Computed values

AuCuO4F2 (C2), sheet, 2 layers / PBE+D3(BJ) / ionization potential: 7.01 eV
monoclinic HfO2, (001) slab, 5.2 Å film / HSE06@PBE / ionization potential: 8.38 eV
orthorhombic MoO3, two-dimensional structure, 1 layer / optB88-vdW / ionization potential: 8.74 eV; vs measured: MoO3 (Pnma): ionisation energy 9.5 eV
In3Ga2As5 (indium gallium arsenide) (Imm2), (100) slab, 8.4 Å film / DFT (PBEsol) / ionization potential: 4.96 eV
baddeleyite (O2Zr), (001) slab, 8.0 Å film / HSE06@PBE / ionization potential: 8.37 eV
MgZnSn6O8 (magnesium zinc tin oxide), two-dimensional structure / PBE+D3 (remark: doubtful) / ionization potential: 5.15 eV
ZnSe (zinc selenide), film with its surfaces parallel to the (10-10) planes, about 10 Å thick / DFT-LDA / ionization potential: 6.12 eV
AsGa2P (P3m1), (11-20) slab, 5.9 Å film / revPBE / ionization potential: 5.38 eV
LiPS3 (C2/m), (110) slab, 11.3 Å film / DFT (PBE) / ionization potential: 6.43 eV
AsClGa2 (Pmn2_1), (100) slab, 7.9 Å film / DFT (PBEsol) / ionization potential: 5.30 eV
P, sheet / DFT (PBEsol) / ionization potential: 6.19 eV
CdZnSb3I (Cc), (010) surface, 15.0 Å film / DFT-LDA / ionization potential: 4.96 eV
rutile GeO2 (P4_2/mnm), (100) slab, 6.7 Å film / HSE06@PBE / ionization potential: 9.82 eV
Bi2O2Se (I4/mmm), (101) slab, 7.4 Å film / DFT (PBEsol) / ionization potential: 4.76 eV; vs measured: Bi2O2Se (I4/mmm): ionisation energy 5.1 eV (n-type, valence band level)
CdZnTe2 (cadmium zinc telluride) (Cm), (010) slab, 11.1 Å film / r2SCAN meta-GGA / ionization potential: 5.47 eV
9R-SZn (R3m), (11-20) slab, 3.7 Å film / HSE06+D3(BJ) / ionization potential: 6.88 eV; vs measured: SZn (phase not stated): ionisation energy 7.6 eV
alpha-GeSe (Pnma), two-dimensional structure, 3 layers / RPBE / ionization potential: 4.47 eV; vs measured: GeSe (orthorhombic layered, Pnma): ionisation energy 5.48 eV (XPS)
BrGe2P, two-dimensional structure / DFT (PBE) / ionization potential: 5.50 eV
hexagonal Br3CdCs, (10-10) slab, 13.2 Å film / DFT (PBE) / ionization potential: 5.84 eV
MgCdZn2O4 (magnesium cadmium zinc oxide) (Cm), (010) slab, 6.6 Å film / PBE+D3(BJ) / ionization potential: 5.77 eV
PbSSnTe (R3m), (11-20) slab, 4.4 Å film / DFT (PBE) / ionization potential: 4.70 eV
WMo3S8 (tungsten molybdenum sulfide) (Cm), two-dimensional structure, 1 layer / HSE06@PBE / ionization potential: 6.08 eV
Sn2SSe3 (P-3m1), sheet, 1 layer / PBE+D3(BJ) / ionization potential: 6.07 eV
Sb2Se2Te (R3m), two-dimensional structure, 2 layers / r2SCAN+D3(BJ) (remark: doubtful) / ionization potential: 5.50 eV